First-principles data

Calculations on ordered Si$_{0.5}$Ge$_{0.5}$ in #187 (biaxial ε$_{∥}$ = -1.6%, (0001) plane) with r2SCAN meta-GGA (remark: doubtful) yield a total (electronic + ionic) dielectric constant of 12.6.

With DFT (PBE), we obtain for LiNbO3-type ZnGeO$_{3}$ (+2% (10$\bar{1}$0) biaxial strain, out-of-plane dimension fixed) (remark: doubtful) a distance from O to its farthest first-shell neighbor of 2.049 Å.

Calculations on MoW$_{3}$S$_{2}$Se$_{6}$ in #156 (-1% uniaxial strain parallel to [1$\bar{1}$00]) with PET-OMAD-S+D3(BJ) (machine-learned potential) yield a strain-induced change in total energy of 1.213 meV/atom and a longitudinal stress in uniaxial tension (+) or compression (−) of -2.116 GPa.

In experiments on unstrained Na2Se (Fm-3m), the volume is 26.31 Å³/atom (diffraction). Calculations on antifluorite Na$_{2}$Se (biaxial ε$_{∥}$ = +2%, (110) plane) with PET-OMat-S (machine-learned potential) yield a V/N of 27.5 Å^3/atom.

With PET-OMat-S (machine-learned potential), we obtain for ordered W$_{0.75}$Mo$_{0.25}$O$_{3}$ in #99 (+1.6% (001) biaxial strain, out-of-plane dimension fixed) a strain-induced change in total energy of 11.79 meV/atom and a mean in-plane stress σ$_{∥}$ (positive = tensile) of 7.995 GPa.

With MACE-MPA-0 (machine-learned potential), we obtain for Ti$_{2}$PtPdSi$_{4}$ (titanium platinum palladium silicide) in #6 (biaxial ε$_{∥}$ = -1.2%, (100) plane) (remark: doubtful: it relaxed to a cell whose proportions differ from the given one's by over 8%) a V/N of 15.6 Å^3/atom.

Calculations on Sr$_{2}$AlNbO$_{6}$ (strontium aluminum niobium oxide) in #123 with DFT (PBEsol) yield an elastic stiffness constant C$_{33}$ of 289.8 GPa, an elastic stiffness constant C$_{44}$ of 109.5 GPa, a Poisson's ratio (Hill) of 0.235, an aggregate compressional wave velocity V$_{P}$ of 7.773 km s⁻¹, a shear sound speed (polycrystalline) of 4.577 km s⁻¹ and an elastic Debye temperature θ$_{D}$ of 660.7 K.

Calculations on SnSi7C8 in R3m with PET-OMAD-S+D3(BJ) (machine-learned potential) yield a compression modulus of 205 GPa.

Calculations on Ti$_{3}$SiO$_{8}$ in #12 (at the lattice parameters of Sn$_{3}$SiO$_{8}$) with DFT (PBEsol) (remark: doubtful) yield a m$_{e}$* of 1.10 m0.

Calculations on AlGaN2 in P4/mmm (+1% uniaxial strain along [110]) with DFT (PBEsol) yield a strain-induced change in total energy of 0.742 meV/atom and a longitudinal stress in uniaxial tension (+) or compression (−) of 2.741 GPa.

With MS2, we obtain for Pb2TiSnO6 in Amm2 a m$_{e}$* of 0.38 m0.

Calculations on CuPt-ordered In$_{0.5}$Ga$_{0.5}$Sb in #160 (biaxial ε$_{∥}$ = -1.5%, (0001) plane) with r2SCAN meta-GGA yield a lowest zone-center optical phonon frequency (negative if imaginary) of 38.68 cm^-1.

With PBE0@PBE, we obtain for GaAl$_{2}$P$_{3}$ (gallium aluminum phosphide) in #119 a calculated band-gap energy of 2.96 eV.

Calculations on an atomically thin sheet of SnSSe with HSE06 hybrid DFT (remark: doubtful) yield an ionization potential (IP) of 6.02 eV.

Experiment gives BiS2 (monoclinic high-pressure phase, C2/m) a band gap of 1.1 eV (powder, UV-Vis-NIR spectroscopy). With r2SCAN+D4, we obtain for BiS$_{2}$ (bismuth sulfide) in #164 (remark: doubtful: it relaxed to a cell whose proportions differ from the given one's by over 8%) a calculated band-gap energy of 0.00 eV.

Experimentally, MoN (P63mc) has a shear modulus of 190 GPa (ultrasonic sound velocities). Calculations on WC-type MoN in P-6m2 with PET-MAD-S 1.6 (machine-learned potential) yield a polycrystalline shear modulus in the Voigt-Reuss-Hill approximation of 113.7 GPa, an aggregate Young's modulus Y (VRH) of 297.8 GPa, an elastic stiffness constant C$_{11}$ of 416.8 GPa, an elastic stiffness constant C$_{12}$ of 173.6 GPa, an elastic stiffness constant C$_{13}$ of 166.1 GPa and an elastic stiffness constant C$_{33}$ of 512.0 GPa.

With PET-MAD-S 1.6 (machine-learned potential), we obtain for BeF2 in Fm-3m an E − E(P3121) of 919.4 meV/atom.

Calculations on YGaO$_{3}$ (yttrium gallium oxide) in #148 (R$\bar{3}$ ordering, 43% unlike pairs) with MACE-MPA-0 (machine-learned potential) yield a V/N of 12.8 Å^3/atom.

As measured, unstrained Pt2Si (I4/mmm) has a volume of 15.49 Å³/atom (diffraction). With MACE-MPA-0 (machine-learned potential), we obtain for hexagonal Pt$_{2}$Si (biaxial ε$_{∥}$ = -3%, (0001) plane) a V/N of 14.7 Å^3/atom.

With DFT (PBEsol), we obtain for Ti$_{4}$AlC$_{2}$Sn in #187 ([11$\bar{2}$0], [0001] shear strain component = +2.25%) a density of states within about 0.2 eV of the Fermi energy of 0.353 states/eV per atom, a strain-induced change in total energy of 2.482 meV/atom and a shear stress component of 2.501 GPa.

With r2SCAN meta-GGA, we obtain for NbC in P63/mmc a density of states within about 0.2 eV of the Fermi energy of 0.216 states/eV per atom.

With PET-MAD-S 1.6 (machine-learned potential), we obtain for KLiPbN$_{2}$ (potassium lithium lead nitride) in #115 a lowest zone-center optical phonon frequency (negative if imaginary) of 80.52 cm^-1.

With r2SCANh, we obtain for MgMnSe2 in P-4m2 (at 1.5 GPa) a magnetic moment of 0.00 μB/atom.

With DFT (PBE), we obtain for HfMo$_{2}$N$_{3}$ (hafnium molybdenum nitride) in #12 a calculated band-gap energy of 0.00 eV.